At the DFT (PBEsol) level, monoclinic sodium beryllium oxide (Na2Be2O3) (space group No. 14) (strained +3.38% in shear between [001] and [010]) shows a wavenumber of the lowest-lying optical phonon at the Brillouin zone centre (negative if imaginary) of 99.57 cm⁻¹.
According to r2SCAN meta-GGA, fluorite-type AuIn2 has a DOS near E_F (about ±0.2 eV) of 0.327 states/eV per atom and an avg. Fermi velocity v_F of 12.26 10⁵ m/s.
According to DFT (PBE), T2-MgAl2C2 has a calculated electronic band gap of 1.71 eV.
According to DFT (PBEsol), A7 antimony has a volume of 29.7 A^3/atom. As measured, it has a volume of 30.21 Å³/atom (299 K, diffraction).
At the rev-vdW-DF2 level, orthorhombic ordered Sn0.5Ge0.5Se (space group No. 31) shows a volume of 25.3 A^3/atom.
According to DFT (PBE), rhombohedral gallium(III) oxide (Ga2O3) (space group No. 148) (in the Al2O3 lattice) has a second-order elastic constant C33 of 364.8 GPa, a second-order elastic constant C44 of 88.02 GPa, a ν_H of 0.330, a longitudinal sound velocity v_l (polycrystalline) of 8.036 km/s, a polycrystalline shear wave velocity of 4.051 km/s and a Θ_D (elastic) of 645.0 K. As measured, unstrained Ga2O3 (C2/m) has a Poisson's ratio of 0.31 (single crystal, resonant ultrasound spectroscopy) and a Debye temperature of 562 K (single crystal, from elastic constants measured by resonant ultrasound spectroscopy).
At the PBE+U level, monoclinic copper chromium oxide (Cu2Cr3O7) (space group No. 11) shows a largest atomic spin magnetic moment of 2.880 μB.
At the DFT (PBEsol) level, orthorhombic scandium lead niobium oxide (ScPb2NbO6) (space group No. 38) (-1% (001) biaxial strain) shows a static relative permittivity of 44.0.
At the LAK level, cubic hafnium nickel germanide (HfNiGe) (space group No. 216) shows a wavenumber of the lowest-lying optical phonon at the Brillouin zone centre (negative if imaginary) of 190.3 cm⁻¹.
At the r2SCAN meta-GGA level, CdZnPbO4 (space group Pmma) shows a shear modulus (VRH average) of 44.06 GPa, an E_VRH of 119.5 GPa, a ν_H of 0.356, a longitudinal sound velocity v_l (polycrystalline) of 5.003 km/s and a polycrystalline shear wave velocity of 2.367 km/s.
At the DFT-LDA level, monoclinic Zr3GeO8 (space group No. 10) shows an average electron effective mass of 0.55 m_e.
According to DFT (PBE), rhombohedral Ta5CN4 (space group No. 166) (under 3 GPa pressure) has a volume of 10.6 A^3/atom.
At the DFT (PBEsol) level, orthorhombic ordered InTe0.5S0.5 (space group No. 69) shows a volume of 27.8 A^3/atom.
According to DFT (PBE), tetragonal barium lead tin oxide (BaPbSn2O6) (space group No. 123) has an average electron effective mass of 0.21 m_e.
At the DFT (PBE) level, Li2PtGa (space group F-43m) (+3% biaxial strain in the (110) plane) shows a DOS near E_F (about ±0.2 eV) of 0.347 states/eV per atom and an avg. Fermi velocity v_F of 8.427 10⁵ m/s.
At the DFT (PBE) level, BaSn5 (space group P6/mmm) shows a volume of 30.8 A^3/atom.
According to MACE-MPA-0 (machine-learned potential), FeSi-type RuGe has a volume of 14.6 A^3/atom.
According to HSE06@PBE, MgSn5O6 (space group Cm) has a calculated minimum direct band gap of 1.884 eV.
At the DFT (PBEsol) level, hexagonal scandium aluminum phosphide (Sc2AlP3) (space group No. 187) shows a ΔH_f of -1.00 eV/atom.
At the rev-vdW-DF2 level, hexagonal boron nitride (BN) (space group No. 194) (initialized in the NiAs-type phase) shows a calculated electronic band gap of 1.51 eV. Measurements on BN (h-BN, P63/mmc) find a band gap of 5.97 eV (approximate).
At the DFT (PBEsol) level, trigonal CdSiCS (space group No. 156) (-1% uniaxial deformation along [0001]) shows a lattice parameter a of 3.340 Å, a unit cell dimension c of 6.344 Å, a density of 5.000 g/cm³, a ⟨d_NN⟩ of 2.076 Å, a min. C–1NN distance of 1.980 Å and a maximum first-shell C–neighbour separation r_max of 2.183 Å.
At the PBE+D3(BJ) level, tetragonal cadmium tin oxide (CdSnO2) (space group No. 107) (in the MgSnO2 lattice) (remark: without LO-TO splitting) shows a maximum zone-center phonon frequency (no LO-TO splitting) of 548 cm⁻¹.
At the DFT (PBE) level, tetragonal europium palladium platinum arsenide (EuPdPtAs2) (space group No. 129) shows a lattice parameter a of 4.487 Å, a unit cell dimension c of 9.888 Å, a density of 10.06 g/cm³ and a ⟨d_NN⟩ of 2.674 Å.
According to DFT (PBEsol), tetragonal PTO (space group No. 99) (-1.6% (110) biaxial strain) has a volume of 12.4 A^3/atom. Experiment gives unstrained PbTiO3 (P4mm) a volume of 12.63 Å³/atom (diffraction).
At the DFT-LDA level, cubic tungsten(VI) oxide (WO3) (space group No. 221) shows a bulk modulus B of 261 GPa. Experiment gives WO3 (P21/c) a bulk modulus of 27 GPa.
At the PW91 level, LiTaO3 (space group R-3c) (-2.25% uniaxial strain along [1-100], other dimensions held) shows a total energy per atom referenced to zero strain of 4.938 meV/atom and an applied uniaxial stress (σ > 0 for tension) of -6.705 GPa.
According to DFT (PBE), trigonal ordered Mg0.5Zn0.5O (space group No. 156) (+2% (0001) biaxial strain) (remark: without LO-TO splitting) has a maximum zone-center phonon frequency (no LO-TO splitting) of 501 cm⁻¹.
At the DFT (PBEsol) level, an ultrathin sheet of thallium oxide (Tl4O3) (-2% equibiaxial in-plane strain) shows an EA of 3.53 eV.
According to DFT (PBEsol), KLaTi2O6 (space group Amm2) (+0.5% biaxial strain in the (001) plane) has a volume of 11.8 A^3/atom.
At the r2SCAN meta-GGA level, orthorhombic ordered Sn0.5Ge0.5O2 (space group No. 65) (-1.2% uniaxial deformation along [010]) shows a volume of 10.6 A^3/atom.
At the DFT-LDA level, rutile TiO2 (space group P42/mnm) shows a directionally averaged hole effective mass (harmonic mean) of 2.995 m_e. In the lab, TiO2 (anatase, I41/amd) shows a hole mass of 0.8 m_e (298 K).
According to DFT (PBE), wurtzite gallium(III) arsenide has a calculated minimum direct band gap of 0.168 eV. As measured, GaAs (sphalerite, F-43m) has a band gap of 1.42 eV (298 K).